First-principles data

We ran HSE on MgZn$_{2}$SSe$_{2}$(100) (space group Imm2) (d$_{slab}$ = 9.9 Å) and found that its conduction band minimum below the vacuum level is 3.28 eV.
We ran HSE06+D3(BJ) on a 2D form of TiTe$_{2}$ (titanium ditelluride) (space group P6$_{3}$mc) (3-layer-thick film) (remark: doubtful) and found that its electron work function is 4.80 eV. In the lab, TiTe2 (1T-CdI2 type, P-3m1) shows a work function of 5.5 eV ((001) face, very-low-energy electron diffraction).
When a slab cut parallel to the (001) plane of PtNi$_{2}$ (~11 Å thick, outermost Ni replaced by Fe) is calculated with HSE, the calculated energy band gap is 0.00 eV.
We ran r²SCAN on KLi$_{2}$SbSe$_{4}$(100) (space group I$\bar{4}$2m) (d$_{slab}$ = 10.5 Å) and found that its surface energy γ is 0.27 J m-2.
We ran r²SCAN on As substituting for Ge (site 1 of 3) in SiGe (space group P3m1) (1 in 12) and found that its a is 3.931 Å, its lattice parameter c is 9.562 Å, its average bond length at the dopant site (4 nearest neighbors) is 2.467 Å and its volume change per atom is -0.059 %.
When a substitutional tungsten impurity at the titanium site (WTi) (site 3 of 3) in Zr$_{2}$Ti$_{5}$N$_{7}$ (space group I4/mmm) (dopant: W, 20%) is calculated with r²SCAN, the a is 3.091 Å, the lattice parameter c is 30.46 Å, the average bond length at the dopant site (6 nearest neighbors) is 2.166 Å and the volume change per atom is 0.577 %.
When a substitutional manganese impurity at the titanium site (MnTi) (next to 2 Ir and 6 Ru) in Ti$_{6}$Ru$_{5}$Ir (space group Immm) (sublattice concentration 1/12) is calculated with r²SCAN, the electronic density of states near the Fermi level (within about 0.4 eV) is 0.267 states/eV per atom, the spin polarization around the Fermi energy is 9.77 %, the net spin magnetisation per cell is 4.737 μB and the largest atomic spin magnetic moment is 4.049 μB.
When Cd substituting for Cu in chalcopyrite CuBSe2 (space group I-42d) (1 in 10) is calculated with r²SCAN, the a is 5.337 Å, the lattice parameter c is 9.691 Å, the average bond length at the dopant site (4 nearest neighbors) is 2.582 Å and the volume change per atom is 2.094 %.
We ran HSE on PbF$_{3}$(001) (space group Fm$\bar{3}$m) (d$_{slab}$ = 18.0 Å) and found that its conduction band minimum below the vacuum level is 5.63 eV.
We ran r²SCAN+SOC on a neutral phosphorus vacancy defect (VP) in CaPt$_{7}$Bi$_{2}$P$_{2}$ (space group I4/mmm) (supercell size: 24 atoms) and found that its electronic density of states near the Fermi level (within about 0.4 eV) is 0.417 states/eV per atom.
When a (11-20) film of AuSnAs (about 8 Å thick (on the ordered crystal's own axes), with Ag for the outermost Au) is calculated with r²SCAN, the electron work function is 4.36 eV.
When MgCuSi (space group P31m) is calculated with LAK, the electronic density of states near the Fermi level (within about 0.4 eV) is 0.373 states/eV per atom.
We ran TASK on the (110) surface of Sc3Hf4Zr4 (space group Immm) (7.7 Å film) and found that its calculated energy band gap is 0.00 eV.
We ran SevenNet-l3i5 (machine-learned potential) on Pu (plutonium) (space group Fddd) and found that its atomic volume is 17.6 A^3/atom. Experimentally, Pu (P21/m) has a volume of 20.03 Å³/atom (diffraction).
When CsAgCdTe$_{2}$(100) (space group I$\bar{4}$m2) (d$_{slab}$ = 9.1 Å) is calculated with r²SCAN, the conduction band minimum below the vacuum level is 2.89 eV.
We ran HSE12 on the (100) surface of BaGaAlTe4 (space group P4/nbm) (12.6 Å film) and found that its calculated energy band gap is 2.42 eV.
We ran HSE12s on NiZn$_{2}$Al$_{6}$(10$\bar{1}$0) (space group P$\bar{6}$2m) (d$_{slab}$ = 6.0 Å) and found that its calculated energy band gap is 0.00 eV.
We ran r²SCAN+D3(BJ)-ATM+SOC on Sc$_{3}$Ir$_{2}$In$_{3}$(10$\bar{1}$0) (space group P$\bar{6}$2m) (d$_{slab}$ = 6.4 Å) (remark: doubtful: it includes the strain energy of another functional's geometry) and found that its surface energy γ is 1.84 J m-2.
When Ti$_{5}$Sb (space group Cmmm) is calculated with GGA-PBEsol, the compression modulus is 123 GPa.
We ran PBEsol+SOC on the (101) surface of Co2TlSe2 (space group I4/mmm) (3.6 Å film) (remark: doubtful) and found that its magnetic moment is 0.23 Bohr magnetons per atom.
When Ga$_{6}$P$_{3}$As$_{2}$Sb (space group Cm) is calculated with HSE, the calculated maximum gap around the Fermi energy is 1.079 eV and the calculated occupied-unoccupied gap is 1.079 eV.
When TiAu$_{2}$Cu (space group P4/mmm) is calculated with BEEF-vdW (remark: doubtful: it includes the strain energy of another functional's geometry), the E$_{form}$ is -0.19 eV per atom.
We ran MACE-MPA-0+D3(BJ) (machine-learned potential) on a substitutional oxygen impurity at the nitrogen site (ON) (next to 5 Al and 1 Ga) in GaAl$_{2}$N$_{3}$ (space group P4/nmm) (sublattice concentration 1/24) and found that its ΔE$_{sub}$ is -2.47 eV.
We ran HISS on the (110) surface of Mg3BN3 (space group P4/mmm) (8.7 Å film) and found that its calculated direct band gap is 2.535 eV.